DFT results

1. anti-K2NiF4-type K4OBr2, neutral H at an interstitial site, relative to the pure elements, supercell of 35 atoms: MACE-MPA-0+D3(BJ) (machine-learned potential) formation enthalpy -0.60 eV
2. chalcopyrite InCuSe2 in I-42d: PET-OMat-S (machine-learned potential) arithmetic mean of the Voigt and Reuss shear moduli 20.42 GPa, Hill Young's modulus EH 54.39 GPa, elastic constant C11 69.05 GPa, elastic constant C12 45.40 GPa, elastic constant C13 46.18 GPa, elastic constant C33 70.52 GPa; vs measured: shear modulus = 21.81 GPa (polycrystal, 295 K, from pulse-echo speeds of sound), Young's modulus = 68.8 GPa (chalcopyrite, ultrasound)
3. Ti4TaRu3Cu2 in R3m: r²SCAN calculated band gap 0.00 eV
4. cubic Bi3ScBa4O12 in Im-3m, neutral Sc antisite on the Bi site, 40 atoms/cell: GGA-PBEsol DOS within ~0.4 eV of EF 0.092 states/eV per atom
5. tetragonal Ni2Pd2PtFe5 in P4mm, substitutional Pb on the Pd site (site 1 of 2), 12.5% Pb doping: GGA-PBEsol DOS within ~0.4 eV of EF 0.812 states/eV per atom, electron spin polarization in an energy window around EF -50.19 %, total magnetic moment per cell 63.3 μ_B, maximum site-projected spin moment 2.861 μ_B
6. tetragonal ordered Hf0.8Zr0.2C in I4/m: GGA-PBEsol DOS within ~0.2 eV of EF 0.138 states/eV per atom
7. tetragonal Sc4CSb2 in I4/mmm, substitutional Bi on the Sb site, 1 in every 10 substituted: HSE06 DOS within ~0.4 eV of EF 0.635 states/eV per atom
8. CsCl-type PuSe, neutral Pu vacancy, 32 atoms/cell: GGA-PBEsol DOS within ~0.4 eV of EF 2.222 states/eV per atom, electron spin polarization in an energy window around EF 94.93 %, total magnetic moment per cell 87.36 μ_B, maximum site-projected spin moment 5.223 μ_B
9. antifluorite Li2O: HSE06 calculated widest band gap in the vicinity of the Fermi level 6.654 eV, calculated occupied-unoccupied gap 6.654 eV; vs measured: band gap = 8.0 eV
10. trigonal IrRu2 in P-3m1: LDA V/N 13.4 Å3/atom
11. orthorhombic Ta2ZnO6 in Imm2, (100) slab, 5.6 Å thick film: HSE06 calculated minimum direct energy gap 5.413 eV; vs measured: bulk Ta2ZnO6 (Pbcn): band gap = 4.36 eV
12. CaLaPt2Ni6B2 in P6/mmm: SG4 DOS within ~0.4 eV of EF 0.450 states/eV per atom